Calculated properties

Compound; Symmetry; Theory; Atomic volume [Å^3/atom]; measured
InGa3AlP5; R3m; PET-OMAD-S (machine-learned potential); 21; -
HfTiO4; P21; SevenNet-0 (machine-learned potential); 11; -
cubic ordered BeTe0.25Se0.75; #215; PET-MAD-S 1.6 (machine-learned potential); 19; -
TaNbC; P3m1; GGA-PBEsol; 14; -
TaNbS4; P2/m; r2SCAN+D3(BJ); 19; -
HfTi2Ta2NbN6; Pmm2; r²SCAN; 10; -
Pb2ZrNbO6; Fm-3m; MACE-MPA-0 (machine-learned potential); 14; -
MoSSe; P3m1; PET-OMat-S+D3(BJ) (machine-learned potential); 19; -
rhombohedral InAlO3; #161; SevenNet-l3i5 (machine-learned potential); 11; -
tetragonal titanium(IV) oxide; #139; LDA; 11; TiO2 (P42/mnm): volume = 10.41 Å³/atom (diffraction)
monoclinic Sb7AsS12; #6; PET-MAD-S 1.6+D3(BJ) (machine-learned potential); 24; -
triclinic Al3InP2O10; #1; GGA-PBEsol; 10; -